{"compound": "Mn₅Ge₃C", "space_group": "No. 193", "method": "r²SCAN", "maximum atomic magnetic moment μ_max [μB]": 2.78, "magnetic polarization J [T]": 1.38, "magnitude of the spin polarization at the Fermi level [%]": 4, "energy of the lowest non-ferromagnetic order relative to the ferromagnetic state [meV per magnetic atom]": 10}
{"compound": "NaSbTe₂", "space_group": "No. 166", "measured": "NaSbTe2 (alloy, Fm-3m): band gap = 0.47 eV", "method": "G0W0 with spin-orbit coupling", "computed band-gap energy [eV]": 1.10}
{"compound": "NaPdZn", "space_group": "No. 47", "method": "r²SCAN", "crystal density [g/cm^3]": 4.96, "signed distance to the hull of all other phases (positive above) [meV/atom]": 21, "E_coh [eV atom⁻¹]": 2.59, "electronic DOS g(EF) [per eV per atom]": 0.29}
{"compound": "LaCuAl₃", "space_group": "No. 107", "method": "r²SCAN", "mean atomic volume [Å^3/atom]": 19.6}
{"compound": "TaSn", "space_group": "P-3m1", "method": "r²SCAN", "mean atomic volume [Å^3/atom]": 26.6}
{"compound": "MnNb₇S₄", "space_group": "No. 99", "method": "r2SCAN+rVV10", "crystal density [g/cm^3]": 6.88, "signed distance to the hull of all other phases (positive above) [meV/atom]": 98, "E_coh [eV atom⁻¹]": 5.99, "electronic DOS g(EF) [per eV per atom]": 0.58}
{"compound": "K₂SeI₆", "space_group": "No. 87", "method": "r2SCAN+rVV10", "ΔHf [eV atom⁻¹]": -0.75}
{"compound": "BiPtTiO₆", "space_group": "No. 14", "method": "r2SCAN+rVV10", "magnetic moment per atom [μB/atom]": 0.00}
{"compound": "Sc₁₀Ti₁₃N₂₇", "space_group": "No. 12", "method": "r²SCAN", "mean atomic volume [Å^3/atom]": 11.0}
{"compound": "SrAs₂O₆", "space_group": "No. 162", "system": "(101̄1) face", "method": "r2SCAN+rVV10", "E_vac − E_VBM [eV]": 7.17}
{"compound": "Ga(CO₃)F", "space_group": "No. 14", "method": "r²SCAN", "ΔHf [eV atom⁻¹]": -1.91}
{"compound": "Co2IrO4", "space_group": "C2/m", "method": "r2SCAN+U", "ΔHf [eV atom⁻¹]": -1.01}